DFT results

According to DFT-r2SCAN, rhombohedral Mg₃TaON₃ [R3m] has a static k value of 38.7.

According to DFT-HSE06, triclinic Zr₃TiNb₄O₁₂N₄ [P1] has a static k value of 27.5.

According to DFT-r2SCAN, tetragonal RbBa₂HfO₄F [I4/mcm] has a static k value of 13.2.

At the r2SCAN+D4 level, rhombohedral bismuth triiodide [R3̄] shows a static k value of 12.5. Measurements on it find a static permittivity of 8.6 (rhombohedral, along c).

According to r2SCAN+U, with HSE06's ε∞, tetragonal FeTiTaO₆ [P4₂nm] has a static k value of 56.9.

According to DFT-HSE06, monoclinic AcAlN₂ [P2₁/c] has a static k value of 34.7.

According to HSE06+D3, MoSe2 [P63/mmc] has a static k value of 13.7. Measurements on it find a static permittivity of 17.8 (2H, in the basal plane, infrared reflectivity).

According to DFT-r2SCAN, M-yttrium tantalate has a static k value of 18.7.

At the r2SCAN, with HSE06's ε∞ level, perovskite gadolinium scandate shows a static k value of 25.9. As measured, it has a static permittivity of 23.8 (capacitance at room temperature).

At the HSEsol level, trigonal CsHgScSe₃ [P3m1] shows a static k value of 13.5.

At the HSEsol level, triclinic Rb₄LiSn₈TeBr₃Cl₁₆ [P1] shows a static k value of 21.2.

At the DFT-r2SCAN level, monoclinic sodium antimony disulfide [C2/c] shows a static k value of 24.0.

At the r2SCAN0 level, trigonal Cs₂PbF₆ [P3̄m1] shows a static k value of 6.8.

At the DFT-r2SCAN level, monoclinic Mg₂Si₅O₁₂ [P2/c] shows a static k value of 5.8.

At the DFT-r2SCAN level, monoclinic Ca₅(BO₃)₃F [Cm] shows a static k value of 10.4.

At the r2SCANh level, tetragonal GaTh₃N₅ [P4/ncc] shows a static k value of 53.3.

At the r2SCANh level, orthorhombic Zn₄Te₃S [Pmc2₁] shows a static k value of 9.7.

At the DFT-r2SCAN level, trigonal lead perrhenate (PbRe₂O₈) [P3̄] shows a static k value of 12.0.

At the r2SCAN+rVV10 level, KNaCu6S4 [R-3m] shows a static k value of 9.3.

At the r2SCAN, with HSE06's ε∞ level, orthorhombic CaMgMn₂O₄ [Cmmm] shows a static k value of 20.0.

According to DFT-r2SCAN, zircon-type lutetium phosphate has a static k value of 8.8.

At the r2SCAN+U, with HSE06's ε∞ level, triclinic Gd₃CuO₆ [P1̄] shows a static k value of 17.6.

At the r2SCAN+U, with HSE06's ε∞ level, monoclinic Na₁₄Cu₇Ti₅Sn₂O₂₈ [C2/m] shows a static k value of 22.0.

According to DFT-r2SCAN, rhombohedral aluminium oxyhydroxide (AlO(OH)) [R3m] has a static k value of 7.2.

According to DFT-r2SCAN, α-hafnium tungstate has a static k value of 10.3.

According to DFT-r2SCAN, monoclinic LiAl₄O₅(OH)₃ [Cm] has a static k value of 9.3.

At the r2SCAN0 level, tetragonal Hf₂ZrO₆ [I4/m] shows a static k value of 13.2.

At the DFT-r2SCAN level, AlSnF5 [P212121] shows a static k value of 11.0.

At the PBEsol+U level, MnTi2O6 [P42/mnm] shows a static k value of 68.7.

According to r2SCAN+U, with HSE06's ε∞, Magnéli phase Ti₇O₁₃ has a static k value of 41.8.

According to DFT-HSE06, titanium dioxide-OI has a static k value of 29.7. Measurements on it find a static permittivity of 78 (brookite).

According to r2SCAN+rVV10, monoclinic Na₃SnCl₇ [Cm] has a static k value of 4.8.